Computed values

HSE06 run on cubic SnPdAu (space group F-43m) finished: calculated band gap = 0.0 eV
mTASK run on orthorhombic SnSi3 (space group Pmmn), uniaxial strain ∥ [010]: -4.5% finished: calculated band gap = 0.7 eV
HSE06 run on rhombohedral Pb2AlNaO6 (space group R3) finished: calculated band gap = 1.8 eV
LDA run on V2CGe MAX phase, under 9 GPa finished: calculated band gap = 0.0 eV; vs expt.: V2CGe (MAX phase, P63/mmc) at ambient pressure: band gap 0 eV (a metal, no gap)
vdW-DF-cx run on tetragonal VZr2Si2 (space group P4/mbm), in the unit cell of Nb2VSi2 finished: calculated band gap = 0.0 eV
HSE06 run on D022 Pt3V (space group I4/mmm), (100) in-plane biaxial strain of +3%, no out-of-plane cell relaxation finished: calculated band gap = 0.0 eV
r2SCANh run on 2H-WSe2 (space group P63/mmc), +0.75% biaxial strain in the (0001) plane finished: calculated band gap = 1.5 eV; vs expt.: unstrained WSe2 (layered bulk crystal, P63/mmc): band gap 1.32 eV (scanning tunnelling spectroscopy)
HSE06 run on InGa3As4 (space group Amm2) finished: calculated band gap = 0.7 eV; vs expt.: In0.25Ga0.75As (alloy, F-43m): band gap 1.18 eV (film, strained on GaAs, optical measurement)
vdW-DF3-opt2 run on LiIn2BiI6 (space group R3) finished: calculated band gap = 1.4 eV
HSE06 run on rhombohedral B5PAsSb3 (space group R3m), biaxial ε∥ = -1.5%, (10-10) plane finished: calculated band gap = 1.0 eV
HSE03 run on rhombohedral Au2PtBa3As3 (space group R32) finished: calculated band gap = 0.0 eV
RS-DDH run on monoclinic AuAg2Cs3Cl6 (space group C2/m) finished: calculated band gap = 7.2 eV